CdHe2TiF6 in Fm-3m
functional: DFT-PBEsol
incompressibility: 77 GPa

BiInRb2IBr5 in P1, triclinic
functional: DFT-PBEsol
transverse sound velocity vt of the polycrystalline aggregate: 1.041 km s⁻¹
Debye temperature derived from elastic moduli: 102.1 K

PrIrSi in P4/nmm
functional: MS-B86bl
remark: doubtful: it includes the strain energy of another functional's geometry
formation energy from the elements: -0.89 eV per atom

CrB-type NiB
functional: DFT-PBEsol
remark: without LO-TO splitting
maximum zone-center phonon frequency (no LO-TO splitting): 791 1/cm

γ-Si3N4
functional: PBE0
V/N: 8.2 Å³/atom
experiment: Si3N4 (P63/m): volume = 10.42 Å³/atom (diffraction)

A15 IrNb3, under biaxial strain of -0.5% in the (001) plane
functional: vdW-DF3-opt1
N(E) within ~0.2 eV of EF: 0.710 states/eV per atom
strain energy: 1.561 meV per atom
direction-averaged in-plane stress σip (positive for tension): -2.549 GPa

NiV in P2_1/m, monoclinic
functional: CHGNet 0.3.0 (machine-learned potential)
V/N: 11.9 Å³/atom

SnTaSSe3 in P3m1, trigonal, sheared by +4.5% between the [11-20] and [1-100] axes
functional: r2SCAN+D3(BJ)-ATM
N(E) within ~0.2 eV of EF: 0.361 states/eV per atom
strain energy: 7.355 meV per atom
shear stress τ: 2.201 GPa

PdHfSrAs2 in I-4m2, tetragonal
functional: DFT-r2SCAN
minimum optical phonon frequency ω_min at the Γ point (imaginary modes negative): 61.17 1/cm

PdSe2 in Pa-3, +0.75% biaxial strain in the (001) plane
functional: DFT-r2SCAN
V/N: 20.3 Å³/atom
experiment: unstrained PdSe2 (Pbca): volume = 21.20 Å³/atom (diffraction)

PtRu4Hf in F-43m, cubic, cell parameters taken from HfCo4Pt
functional: DFT-r2SCAN
average nearest-neighbor distance ⟨dNN⟩: 2.517 Å
average distance from the Ru site to its 6 nearest neighbors: 2.393 Å

ScIr2Ga4 in R-3m
functional: DFT-HSE06
calculated band gap: 0.00 eV

chalcopyrite InLiTe2 in I-42d, tetragonal, under biaxial strain of +0.8% in the (110) plane
functional: DFT-r2SCAN
V/N: 33.7 Å³/atom

Ca2SiTe4 in I-42m
functional: DFT (LDA)
hole conductivity effective mass (directional harmonic mean): 0.929 m_e

Mg2GeSiAs4 in I-4, tetragonal
functional: DFT-HSE06
calculated band gap: 1.84 eV

AuAg3 in I4/mmm, -2% biaxial strain in the (001) plane
functional: DFT-PBEsol
remark: without LO-TO splitting
maximum zone-center phonon frequency (no LO-TO splitting): 171 1/cm

dolomite MgCaC2O6
functional: PET-OMat-S (machine-learned potential)
remark: without LO-TO splitting
maximum zone-center phonon frequency (no LO-TO splitting): 1415 1/cm
experiment: highest zone-centre phonon = 1441 cm⁻¹ (295 K, Raman)

Zr2Nb2CN3 in Cmmm
functional: MACE-MPA-0 (machine-learned potential)
V/N: 11.8 Å³/atom

Heusler AlPd2Zr
functional: HSE12
N(E) within ~0.2 eV of EF: 0.501 states/eV per atom
Fermi velocity averaged over the Fermi surface: 5.232 10⁵ m/s

VMg2O4 in C2/m, monoclinic
functional: DFT-HSE06
V/N: 11.3 Å³/atom

Pt2HfS6 in C2/m, monoclinic
functional: rVV10
remark: doubtful
CBM effective mass: 0.76 m_e

Zn3Te2Cl2 in I2_13, cubic
functional: PBE0-1/3+SOC
remark: without LO-TO splitting
maximum zone-center phonon frequency (no LO-TO splitting): 244 1/cm

Pb4CGe3 in P-4m2, tetragonal
functional: DFT-HSE06
N(E) within ~0.2 eV of EF: 0.213 states/eV per atom

B3As2Sb in I-4m2, tetragonal, under biaxial strain of -2% in the (001) plane
functional: DFT-PBEsol
V/N: 14.5 Å³/atom